Q: What does DFT-PBE give for ZnZr₂NiIn [Cmmm]?
A: The volume is 18 Å³ per atom.

Q: What does SevenNet-0 (machine-learned potential) give for NiAs-type TiTe [P63/mmc]?
A: The volume is 22 Å³ per atom.
As measured, TiTe (P63/mmc) has a volume of 20.34 Å³/atom (diffraction).

Q: What does RPBE+D3 give for AlB₃As₄ [P4̄3m] (-4.5% biaxial strain parallel to (001))?
A: The volume is 15 Å³ per atom.

Q: What does MACE-MPA-0 (machine-learned potential) give for ordered In₀.₅Al₀.₅N [Cm] (+1.6% biaxial strain parallel to (001))?
A: The volume is 13 Å³ per atom.

Q: What does rigid-ion Morse (force field) give for Ba₂ZrTiO₆ [Fm3̄m] (uniaxial [111] strain of -1.5%)?
A: The volume is 14 Å³ per atom.

Q: What does EAM (force field) give for Ti₂Mo₃Ni [P3m1] (under an applied pressure of 10 GPa)?
A: The volume is 15 Å³ per atom.

Q: What does DFT-PBEsol give for ordered Ta₀.₅Nb₀.₅Al₃ [C2/m]?
A: The volume is 16 Å³ per atom.

Task: estimate the SevenNet-0 (machine-learned potential) result for In₂AlAsSb₂ [Imm2] (-1.5% biaxial strain parallel to (001)).
Answer: volume 31 Å³ per atom

Task: estimate the PET-OMat-S (machine-learned potential) result for NiHgZn₂ [P4/mmm].
Answer: volume 16 Å³ per atom

Task: estimate the DFT (LDA) result for ordered Sn₀.₂₅Si₀.₇₅ [Cmcm].
Answer: volume 23 Å³ per atom

Task: estimate the DFT (LDA) result for RbKAl₂F₈ [Cmmm].
Answer: volume 13 Å³ per atom

Q: What does DFT-PBE give for GeSiO4 [Cmmm] (+3% biaxial strain in the (001) plane)?
A: The volume is 9 Å³ per atom.